Computed values

TaC (space group R-3m, #166), (01-15) face | r2SCAN | work function 3.34 eV; vs lab value: TaC (Fm-3m): work function 4.38 eV
Ti2Te2S (space group R-3m, #166), (0001) face | r2SCAN+rVV10 | work function 4.83 eV